Computed values

| compound | space group | system | method | remark | result | observed |
|---|---|---|---|---|---|---|
| wurtzite InN | P63mc | +3.6% biaxial strain in the (0001) plane | PBEsol on HSE06 bands+SOC | - | spherically averaged electron mobility μ$_{n}$ (300 K) 5221 cm2/V·s; average electron mobility μ$_{e}$ parallel to the strain plane at 300 K 5720 cm2/V·s; μ$_{e}$,⊥(300 K) along the strain-plane normal 4223 cm2/V·s; one-third of the trace of the hole mobility tensor at 300 K 86.27 cm2/V·s; hole drift mobility perpendicular to the plane of strain (T = 300 K) 160.3 cm2/V·s | unstrained InN (P63mc): electron mobility 3100 cm²/(V s) (300 K, Hall mobility, relatively pure samples); unstrained InN (wurtzite, P63mc): hole mobility 30 cm²/(V s) (300 K) |
| TaVN | P4/nmm | - | r2SCAN | - | B$_{0}$ 297 GPa | - |
| Ti$_{3}$NbH$_{8}$ | Pm$\bar{3}$m | - | PBEsol | - | longitudinal sound velocity v$_{l}$ (polycrystalline) 6.046 km/s; S-wave velocity of the polycrystalline material 1.402 km/s; Debye temperature derived from elastic moduli 247.3 K | - |
| RbLaO$_{2}$ | R$\bar{3}$m | 5 GPa | PBEsol | - | a 3.657 Å; cell length c 18.79 Å; D$_{calc}$ 5.870 g cm⁻³; average nearest-neighbor distance 2.531 Å; distance from oxygen to the closest atom in its first coordination shell 2.415 Å; distance from oxygen to the furthest atom in its first coordination sphere 2.415 Å | RbLaO2 (R-3m) at ambient pressure: a = 3.739, c = 19.64 Å (diffraction) |
| CoCu$_{2}$Al | P4/mmm | - | PET-OMAD-S (machine-learned potential) | - | cell volume per atom 11 Å³/atom | - |
| HfSiSe | P4/nmm | - | PBEsol | - | C$_{44}$ 99.09 GPa; VRH Poisson's ratio 0.222; longitudinal sound velocity v$_{l}$ (polycrystalline) 5.179 km/s; S-wave velocity of the polycrystalline material 3.096 km/s; Debye temperature derived from elastic moduli 392.3 K | - |
| rhombohedral BaTiO3 | R3m | +3% uniaxial strain along [0001], other dimensions held | PBE | - | E(ε) − E(0) 6.782 meV per atom; uniaxial stress (+ tensile, − compressive) 5.100 GPa | - |
| B2 LuAu | Pm$\bar{3}$m | (001) biaxial strain, ε = +3% | r2SCAN | doubtful | E(ε) − E(0) 16.45 meV per atom | - |
| zinc-blende beryllium selenide | F$\bar{4}$3m | 8 GPa | PBEsol | without LO-TO splitting | top zone-centre optical mode 573 1/cm | BeSe (F-43m): highest zone-centre phonon 501 cm⁻¹ (film, Raman scattering) |
| hcp potassium | - | - | RPBE | doubtful | energy relative to bcc 15.54 meV per atom | - |
| D022 vanadium trialuminide | - | - | LDA | - | cell volume per atom 14 Å³/atom | - |
| RuAgCu$_{2}$ | P4/mmm | - | r2SCAN | - | E$_{form}$ 0.3 eV per atom | - |
| Li$_{2}$AlZn | F$\bar{4}$3m | superlattice with 1/1 periodicity | PBEsol | - | dimensionless electron–phonon coupling λ$_{el}$-ph 0.302; electron mean free path at 300 K 18.32 nm | - |
| rock-salt barium telluride | Fm$\bar{3}$m | 1 GPa | PBE+D4 | - | cell volume per atom 41 Å³/atom | BaTe (Fm-3m) at ambient pressure: volume 42.62 Å³/atom (diffraction) |
| defect chalcopyrite cadmium thiogallate | - | - | PBEsol | - | electron band mass 0.21 m₀ | electron mass 0.19 m_e (single crystal, in the basal plane, 10 K, analysis of measured exciton spectra) |
| TaWMo$_{2}$ | P2/m | - | optB86b-vdW | - | N(E) within ~0.2 eV of E$_{F}$ 0.413 states/eV per atom; average v$_{F}$ 7.472 10⁵ m/s | - |
| ZrWTi$_{2}$C$_{4}$ | I$\bar{4}$m2 | - | PET-MAD-S 1.6 (machine-learned potential) | - | arithmetic mean of the Voigt and Reuss shear moduli 167.4 GPa; VRH-averaged elastic modulus E 409.8 GPa; C$_{11}$ 557.8 GPa; C$_{12}$ 97.98 GPa; C$_{13}$ 87.37 GPa; C$_{33}$ 564.3 GPa | - |
| zinc-blende ZnSe | F-43m | +2% uniaxial strain along [111], other dimensions held | HSE06@PBE | - | calculated smallest direct gap 2.245 eV | unstrained ZnSe (F-43m): band gap 2.67 eV (300 K, direct) |
| RuIr | P-3m1 | - | PBEsol | - | basal-plane ρλ 4.919 10⁻¹⁶ Ω m²; ρ$_{0λ}$ along c 5.748 10⁻¹⁶ Ω m² | - |
| 6H-silicon carbide | - | - | EDIP (force field) | - | energy relative to zinc blende 0.00 meV per atom | - |
| wurtzite GaN | P63mc | -2% uniaxial strain along [0001] | PBEsol | - | calculated smallest direct gap 1.953 eV | unstrained GaN (P63mc): band gap 3.4 eV (bulk) |
| ordered Cd$_{0.75}$Hg$_{0.25}$S | P$\bar{4}$m2 | - | PBEsol | - | C$_{13}$ 55.16 GPa; C$_{33}$ 72.99 GPa; C$_{44}$ 25.58 GPa; VRH Poisson's ratio 0.373; longitudinal sound velocity v$_{l}$ (polycrystalline) 3.901 km/s; S-wave velocity of the polycrystalline material 1.758 km/s | - |
| AlBNP | P3m1 | - | PBEsol | - | harmonic mean of the directional hole effective masses 0.392 m₀; arithmetic mean of the Voigt and Reuss shear moduli 114.7 GPa; VRH-averaged elastic modulus E 281.4 GPa; C$_{11}$ 369.5 GPa; C$_{12}$ 85.34 GPa | - |
| D022 NbNi$_{3}$ | - | - | PET-OMAD-S (machine-learned potential) | - | C$_{44}$ 122.5 GPa; VRH Poisson's ratio 0.298; longitudinal sound velocity v$_{l}$ (polycrystalline) 6.048 km/s; S-wave velocity of the polycrystalline material 3.243 km/s; Debye temperature derived from elastic moduli 472.2 K | - |
| NbWCo$_{6}$ | P$\bar{6}$m2 | - | r2SCAN | - | C$_{33}$ 538.0 GPa; C$_{44}$ 128.0 GPa; VRH Poisson's ratio 0.283; longitudinal sound velocity v$_{l}$ (polycrystalline) 6.464 km/s; S-wave velocity of the polycrystalline material 3.556 km/s; Debye temperature derived from elastic moduli 524.0 K | - |
| HfTaN$_{2}$ | P$\bar{6}$m2 | - | r2SCAN | - | E$_{form}$ -1.5 eV per atom | - |
| rock-salt HfN | Fm-3m | +3% uniaxial strain along [001] | optB86b-vdW | - | basal-plane ρλ 6.514 10⁻¹⁶ Ω m²; ρ$_{0λ}$ along c 7.028 10⁻¹⁶ Ω m²; E(ε) − E(0) 16.69 meV per atom; uniaxial stress (+ tensile, − compressive) 15.04 GPa | - |
| ScTi3Ru4 | Im-3m | - | PET-OMAD-S (machine-learned potential) | - | E$_{form}$ -0.7 eV per atom | - |
| Nowotny–Juza lithium zinc phosphide | - | - | PBEsol | - | lowest optical phonon frequency at Γ (imaginary shown as negative) 236.0 1/cm; mean phonon thermal conductivity κ$_{ph}$ at a temperature of 300 K 10.17 W/mK | - |
| VWCO | R3m | - | r2SCAN | - | E$_{form}$ -0.8 eV per atom | - |
| zinc-blende aluminum antimonide | - | - | r²SCANh | - | calculated smallest direct gap 2.553 eV | smallest direct gap 2.2 eV |
| rock-salt CaSe | Fm-3m | +1% biaxial strain in the (001) plane | r²SCAN+rVV10 | - | E(ε) − E(0) 2.013 meV per atom; average in-plane stress (tensile positive) 1.286 GPa | - |